crystal & space group & system & method & remark & volume [Å³/atom] & experiment \\
\hline
P & R-3m & - & r2SCAN+D3(BJ) & - & 25.6 & P (Cmce): volume = 19.03 Å³/atom (293 K, diffraction) \\
BaSe₂S & P-42₁m & uniaxially strained by -2% along [100] & DFT-PBEsol & - & 26.2 & - \\
AlIn₂Ir₃ & P4/mmm & - & hybrid DFT (HSE06) & - & 15.5 & - \\
Zn₂PdNb & P4/mmm & - & OFR2 & doubtful: it relaxed to a cell whose proportions differ from the given one's by over 8% & 14.7 & - \\
Ta₂MgSe₆ & Imm2 & - & DFT-PBEsol & - & 24.3 & - \\
Al₄P₂AsSb & Amm2 & -1.5% (001) biaxial strain & PET-OMAD-S (machine-learned potential) & - & 22.7 & - \\
AuGaSiSe4 & I-4 & - & DFT (r2SCAN) & - & 25.0 & - \\
CuAuCo & P3m1 & +2% (11-20) biaxial strain & r2SCAN+rVV10 & - & 13.9 & - \\
HfZrAg & I4mm & - & DFT-PBEsol & - & 20.3 & - \\
FeLa₃O & Pm-3m & - & DFT (r2SCAN) & - & 25.3 & - \\
Au₂Pt₄Cd₅Mg & I4/mmm & - & DFT (r2SCAN) & - & 17.3 & - \\
AlGa₄As₃Sb₂ & R3m & +1.2% (10-10) biaxial strain & DFT (r2SCAN) & - & 25.6 & - \\
M'-TaYO₄ & P2/c & +1% (100) biaxial strain & CHGNet 0.3.0 (machine-learned potential) & - & 12.8 & unstrained TaYO4 (P2/c): volume = 12.21 Å³/atom (diffraction) \\
AlN & P4₂/mnm & +1% (110) biaxial strain & DFT (r2SCAN) & - & 11.0 & unstrained AlN (P63mc): volume = 10.43 Å³/atom (diffraction) \\
AuAg₂ & I4/mmm & - & DFT (r2SCAN) & - & 17.3 & - \\
NaBiS2 & R-3m & - & DFT-PBEsol & - & 23.5 & - \\